First-principles data

1. Ca2Te7O16 (C2): HSE06 hybrid DFT volume 17.5 Å³ per atom
2. ZrPd2 (I4/mmm), (110) surface: r2SCAN meta-GGA surface energy 1.51 J/m²
3. SnMgN2 (I-42d): HSE06 hybrid DFT calculated band gap 2.21 eV; vs measured: SnMgN2 (alloy, Fm-3m): band gap = 2.3 eV
4. ScTlSe2 (P63/mmc): r2SCAN meta-GGA density 6.48 g/cm³, energy above competing phases -38 meV/atom, cohesive energy 4.25 eV/atom